Simulation summary

formula; symmetry; method; remark; volume [Å³ per atom]; experiment
NdSF; P4/nmm; r2SCAN meta-GGA; doubtful: the cell isn't fully relaxed; 18; volume 17.88 Å³/atom (diffraction)
trigonal intermetallic Mg₂Pd₄In₃; P3̄m1; SevenNet-0 (machine-learned potential); -; 18; -
monoclinic intermetallic TiPtAg; P2/m; DFT (PBEsol); -; 16; -
cubic ZrPt₃; -; PET-MAD-S 1.6 (machine-learned potential); -; 16; volume 15.88 Å³/atom (diffraction)